* In1 N2 Sc1 (R-3m), +2.4% strain along [1-100], no Poisson relaxation: GGA-PBE mean distance to the nearest neighbour 2.298 Å, shortest distance from Sc to its first shell of neighbours 2.278 Å, longest distance from Sc to its first shell of neighbours 2.306 Å
* Ga1 In1 S2, freestanding sheet, -0.5% in-plane biaxial strain: optB86b-vdW electron effective mass 0.23 electron masses
* Ru2MoNi (P2/m): GGA-PBEsol formation energy 0.21 eV per atom
* Ga1 O8 P2 Sc1 (P-4), under biaxial strain of -2% in the (001) plane: HSEsol (remark: doubtful: it includes the strain energy of another functional's geometry) energy relative to the unstrained cell 1.563 meV/atom
* Ga2 Se1 Te1, freestanding sheet: GGA-PBEsol (remark: without LO-TO splitting) highest zone-center phonon 297 cm⁻¹
* C2 Cr1 Mo1 W1 (R3m), same cell size and shape as TiWMoC2: r2SCAN meta-GGA magnetic moment 0.31 μB per atom
* ZrNCl (R-3m), -1.5% biaxial strain in the (0001) plane: rev-vdW-DF2 electron effective mass 0.82 electron masses
* Ge3 Mo2 Si5 W2 (Pm): GGA-PBE (remark: doubtful: it includes the strain energy of another functional's geometry) formation energy -0.21 eV per atom
* Co3 Ge1 Nb2 (P6_3/mmc): GGA-PBE lattice constant a 4.905 Å, lattice constant c 7.653 Å
* Cu (Fm-3m): MACE-MPA-0 (machine-learned potential) bulk modulus 131 GPa; vs experiment: bulk modulus = 140 GPa (fcc)
* Al1 In1 Sb2 (I-42d), (001) biaxial strain, ε∥ = +3%, ε⊥ = 0: PBE+D4 (remark: without LO-TO splitting) highest zone-center phonon 287 cm⁻¹
* Cu1 Ga1 S1 Se1 (Cc), under biaxial strain of -1.2% in the (100) plane: GGA-PBE volume 20.7 Å³ per atom
* hexagonal close-packed Tm, -1% [11-20] uniaxial strain: GGA-PBE magnetic moment 1.14 μB per atom; vs experiment: unstrained Tm (P63/mmc): saturation moment per atom = 7.14 μB
* Ge1 Si4 (Cm), under biaxial strain of +1% in the (100) plane: GGA-PBE longest distance from Ge to its first shell of neighbours 2.449 Å, strain normal to the (100) plane -0.480 %
* Co9 Nb1 Ta2 (P-3m1), -1.5% [11-20] uniaxial strain: GGA-PBEsol volume 11.4 Å³ per atom
* O3 Sn1 Zn1 (R32): DFT-LDA hole mass (harmonic mean over directions) 1.780 m_e
* C1 N1 Nb1 Ta1 (P3m1), under 2.5 GPa: PET-MAD-S 1.6 (machine-learned potential) volume 10.8 Å³ per atom
* Mo1 Re1 S3 Te1 (P3m1): GGA-PBE density of states within about 0.2 eV of the Fermi level 0.359 states/eV per atom
* Sc2O3 (R-3c): GGA-PBE volume 12.0 Å³ per atom; vs experiment: Sc2O3 (Ia-3): volume = 11.92 Å³/atom (diffraction)
* Se1 Sn1 (P6_3mc): DFT-LDA volume 32.1 Å³ per atom; vs experiment: Se1 Sn1 (Fm-3m): volume = 27.27 Å³/atom (diffraction)
* Sr2NbTiO6 (P4/mmm), -1% biaxial strain in the (001) plane: GGA-PBEsol lattice constant a 5.535 Å, lattice constant c 3.991 Å, density 5.595 g/cm³, mean distance to the nearest neighbour 2.121 Å, shortest distance from Nb to its first shell of neighbours 1.970 Å, longest distance from Nb to its first shell of neighbours 1.996 Å
* Ba2SnZrO6 (P4/mmm): GGA-PBE electron effective mass 0.28 electron masses
* BaCoSO (Cmcm), +1.5% uniaxial strain along [010]: GGA-PBEsol calculated band gap 0.00 eV; vs experiment: unstrained BaCoSO (Cmcm): band gap = 1.3 eV (single crystal, 295 K, optical conductivity from reflectance)
* Au2AgBi (P-6m2): r2SCAN meta-GGA (remark: doubtful: it includes the strain energy of another functional's geometry) formation energy 0.07 eV per atom